hexagonal TiWS2Te2 (space group P-6m2, no. 187), under uniaxial strain of -1% in the [11-20] direction by HSE06 (remark: doubtful: the cells may be in different spin or electronic states, so their differences needn't come from the stated change) -> magnetic moment per atom 0.02 μ_B/atom
rhombohedral bismuth ruthenium aluminum oxide Bi2RuAlO6 (space group R-3, no. 148) by LDA -> theoretical bandgap energy 0.00 eV
orthorhombic WRuCoNi intermetallic (space group Pmmm, no. 47), (001) plane strained biaxially by +3% by r2SCAN -> longest Ni bond length in the first coordination shell 2.665 angstrom, strain along the (001) plane normal -3.007 %
triclinic H2InCl5 (space group P1, no. 1) by LDA -> formation enthalpy -1.03 eV atom⁻¹
tetragonal MgScNO (space group P4/mmm, no. 123), under uniaxial strain of +2.4% in the [001] direction by HSE06 -> theoretical bandgap energy 1.96 eV
rhombohedral cadmium sulfide (space group R3m, no. 160), (0001) plane strained biaxially by +1.5% by Stillinger-Weber (force field) (remark: without LO-TO splitting) -> top zone-centre optical mode 376 cm^-1 [experiment: CdS (F-43m): highest zone-centre phonon 246 cm⁻¹ (film, 4.1 nm, 100 K, in situ resonant Raman)]
K2Li3I5 (space group C2/m), +1.8% shear strain between [001] and [010] by MACE-MPA-0+D3(BJ) (machine-learned potential) -> strain-induced change in total energy 0.266 meV per atom, τ_shear 0.143 GPa
trigonal Ge3C (space group P3m1, no. 156), (10-10) plane strained biaxially by -2.4% by r2SCAN -> mean atomic volume 16.6 A^3/atom
hexagonal lanthanum copper tin selenide La3CuSnSe7 (space group P6_3, no. 173), (0001) plane strained biaxially by +1.2% by optB86b-vdW -> theoretical min. direct gap 1.415 eV
hexagonal barium strontium arsenide BaSrAs2 (space group P-6m2, no. 187) by r2SCAN -> mass per unit volume 4.585 g/cm^3, nearest-neighbor distance averaged over all atoms 2.935 angstrom, lattice parameter a 4.962 angstrom, c lattice constant 6.365 angstrom, average of the 6 shortest interatomic distances from the Sr site 3.143 angstrom
monoclinic indium gallium selenide InGaSe3 (space group Cc, no. 9) by MACE-MPA-0 (machine-learned potential) -> G_VRH 14.40 GPa, Young's modulus (Voigt–Reuss–Hill average) 36.26 GPa, Poisson's ratio from the Hill-averaged bulk and shear moduli 0.259, speed of sound (longitudinal, polycrystalline) 3.018 km s⁻¹, aggregate shear-wave velocity VS 1.721 km s⁻¹, Debye temperature from elastic wave velocities 185.8 K
SrCaBi4O8 (space group Cm), -1.2% biaxial strain in the (100) plane by r²SCAN+D3(BJ) -> mean atomic volume 17.1 A^3/atom
monoclinic B3AlSb4 (space group Pm, no. 6) by HSE06 -> theoretical bandgap energy 0.51 eV
trigonal sodium aluminum molybdate (space group P-3m1, no. 164) by r2SCAN -> mean atomic volume 13.9 A^3/atom [experiment: NaAlMo2O8 (C2/c): volume 14.07 Å³/atom (diffraction)]
trigonal Pb2Hg4STe5 (space group P3m1, no. 156) by PBEsol -> mean atomic volume 35.8 A^3/atom
tetragonal lutetium rhodium platinum boride LuRh2PtB (space group P4/mmm, no. 123) by r²SCAN-L -> near-Fermi-level density of states (DOS, window half-width ≈ 0.2 eV) 0.058 states/eV per atom
trigonal CaInGeH (space group P3m1, no. 156) by PBEsol (remark: doubtful) -> static εr 31.3
scheelite-type barium tungstate (space group I4_1/a, no. 88) by evGW0@PBEsol -> theoretical min. direct gap 7.553 eV
orthorhombic TaNb5 intermetallic (space group Cmmm, no. 65) by HISS -> near-Fermi-level density of states (DOS, window half-width ≈ 0.2 eV) 1.123 states/eV per atom, G_VRH 36.53 GPa, Young's modulus (Voigt–Reuss–Hill average) 103.1 GPa, Poisson's ratio from the Hill-averaged bulk and shear moduli 0.411, speed of sound (longitudinal, polycrystalline) 4.917 km s⁻¹, aggregate shear-wave velocity VS 1.915 km s⁻¹
rhombohedral fluorine (space group R-3m, no. 166), at 3 gigapascals by HSE06+D3 (remark: without LO-TO splitting) -> top zone-centre optical mode 1108 cm^-1
orthorhombic lead zinc sulfide PbZnS2 (space group Pmn2_1, no. 31) by LDA (remark: doubtful: the gap is so narrow that the bands may be inverted) -> mh* (harmonic average over directions) 0.295 m_e
trigonal SrPbZn2O2S2 (space group P3m1, no. 156) by r²SCAN+rVV10 -> formation enthalpy -1.61 eV atom⁻¹
cubic Rb3TeF (space group Pm-3m, no. 221), (001) plane strained biaxially by +2% by PBEsol -> mean atomic volume 33.8 A^3/atom
Mn2GaGe (space group I4mm) by r2SCAN -> formation enthalpy -0.04 eV atom⁻¹
tetragonal LaLuCu2O2Se2 (space group P4mm, no. 99), (100) plane strained biaxially by -1% by TASK -> theoretical bandgap energy 2.21 eV
tetragonal GeSi9 (space group I-4, no. 82) by r2SCAN -> theoretical min. direct gap 1.477 eV
monoclinic Ga3N2Sb (space group Cm, no. 8) by SevenNet-0 (machine-learned potential) (remark: doubtful: it relaxed to a cell whose proportions differ from the given one's by over 8%) -> highest zone-center phonon frequency of the computed cell 479.6 cm^-1
orthorhombic WGe5C6 (space group C222, no. 21), lattice fixed to that of WSi5C6 by PET-OMat-S (machine-learned potential) (remark: without LO-TO splitting) -> top zone-centre optical mode 840 cm^-1
hexagonal Fr3TeS (space group P-6, no. 174) by PET-MAD-S 1.6 (machine-learned potential) -> G_VRH 5.41 GPa, Young's modulus (Voigt–Reuss–Hill average) 14.33 GPa, single-crystal elastic constant C11 17.32 GPa, single-crystal elastic constant C12 11.03 GPa, single-crystal elastic constant C13 10.69 GPa, single-crystal elastic constant C33 23.54 GPa
tetragonal CaGa3Al intermetallic (space group I4mm, no. 107), at 2 gigapascals by r²SCAN+D3(BJ)+SOC -> near-Fermi-level density of states (DOS, window half-width ≈ 0.2 eV) 0.169 states/eV per atom
hexagonal WTi2C2Si (space group P6_3/mmc, no. 194) by HSE06 -> near-Fermi-level density of states (DOS, window half-width ≈ 0.4 eV) 0.369 states/eV per atom, G_VRH 138.8 GPa, Young's modulus (Voigt–Reuss–Hill average) 346.4 GPa, single-crystal elastic constant C11 386.4 GPa, single-crystal elastic constant C12 132.2 GPa, single-crystal elastic constant C13 164.8 GPa
monoclinic VCrNi10 intermetallic (space group C2/m, no. 12) by optB86b-vdW (remark: doubtful: it includes the strain energy of another functional's geometry) -> formation enthalpy -0.09 eV atom⁻¹